When Cd5SSeTe3 (R3m) is calculated with HSE06, the V/N is 32.0 Å3/atom. We ran r²SCAN on the Hf-In compound HfIn2 (P4/mmm) and found that its V/N is 23.5 Å3/atom. When WMo2S5Te (Cm) is calculated with HSE06+D3(BJ), the V/N is 17.9 Å3/atom. When D022 ZrAl3 (I4/mmm) is calculated with r2SCAN+rVV10, the V/N is 17.4 Å3/atom. We ran PBE0 on MgZn2SSe2 (P3m1) and found that its V/N is 18.5 Å3/atom. We ran SOGGA on HfWO4 (hafnium tungsten oxide) (I41md) and found that its V/N is 11.7 Å3/atom. We ran SevenNet-0 (machine-learned potential) on the Co-Pt-Ni compound Co2PtNi2 (C2/m) and found that its V/N is 11.9 Å3/atom. We ran r²SCAN on BaCd2O3 (barium cadmium oxide) (Immm) and found that its V/N is 15.6 Å3/atom. We ran r2SCAN+D3(BJ)-ATM on Al2ZnGeO6 (R3) and found that its V/N is 9.0 Å3/atom. When GaB4P5 (R3m) is calculated with PET-OMat-S (machine-learned potential), the V/N is 13.3 Å3/atom. We ran r²SCAN on the Ti-Au-Al compound TiAu2Al (Fm-3m) and found that its V/N is 16.5 Å3/atom. We ran SevenNet-0 (machine-learned potential) on Sr2GeSe4 (Ama2) and found that its V/N is 30.1 Å3/atom. Experimentally, it has a volume of 28.70 Å³/atom (diffraction). We ran PBEsol on Ti2TaMoC4 (P2/m) and found that its V/N is 10.2 Å3/atom. When CsRbHOCl (P1) is calculated with HISS, the V/N is 28.0 Å3/atom. We ran LDA on trigonal BaSi2 (P-3m1) (at 2 GPa) and found that its V/N is 23.2 Å3/atom. In experiments on BaSi2 (P-3m1) at ambient pressure, the volume is 25.20 Å³/atom (diffraction). We ran PET-OMat-S (machine-learned potential) on Na2HgTe (sodium mercury telluride) (Fm-3m) and found that its V/N is 28.2 Å3/atom. We ran CAM-B3LYP on Pb2SnSe2Te (P3m1) (remark: doubtful: it relaxed to a cell whose proportions differ from the given one's by over 8%) and found that its V/N is 33.2 Å3/atom. When the W-Pt compound W2Pt (I4/mcm) is calculated with N12, the V/N is 16.1 Å3/atom. When TiMo3C2P2 (P3m1) is calculated with HSE03+SOC, the V/N is 12.3 Å3/atom. We ran HSE06 on infinite-layer SrCuO2 (P4/mmm) (+0.75% uniaxial strain along [100]) and found that its V/N is 13.2 Å3/atom. We ran MACE-MPA-0 (machine-learned potential) on the Ag-Li compound Ag5Li (Pmmm) and found that its V/N is 17.6 Å3/atom. When the Hf-Zr-Mo-Cr compound HfZr3Mo6Cr2 (R3m) is calculated with PBEsol, the V/N is 16.9 Å3/atom. We ran r2SCAN+D3(BJ)-ATM+SOC on wurtzite InAs (P63mc) (+2% uniaxial strain along [11-20]) and found that its V/N is 28.4 Å3/atom. Experiment gives unstrained InAs (F-43m) a volume of 27.79 Å³/atom (diffraction). We ran PBEsol on TiGeO4 (P21/c) and found that its V/N is 9.9 Å3/atom.